## BaTa₂Se₄ (space group P6̄m2)
r²SCAN+rVV10 results
volume: 24.8 A^3/atom

## (C3N3Cl3)(Cl2)3 (space group R3)
r²SCAN+D4 results
volume: 25.5 A^3/atom

## KMnCl3 (space group Pm-3m)
r²SCAN+U results
volume: 25.4 A^3/atom

## LiTaSiO₅ (space group C2/c)
DFT (r2SCAN) results
volume: 11.9 A^3/atom
measured: LiTaSiO5 (P21/c): volume 11.91 Å³/atom (diffraction)

## C15 NdIr₂
DFT-PBE results
volume: 19.0 A^3/atom
measured: volume 18.33 Å³/atom (diffraction)

## ThIBr (space group R3m)
r²SCAN+D4 results
volume: 34.3 A^3/atom

## ordered Na₀.₅Li₂.₅P (space group R3̄m)
LAK results
volume: 13.9 A^3/atom

## LiNi2TeO6 (space group R3)
DFT (r2SCAN) results
volume: 10.0 A^3/atom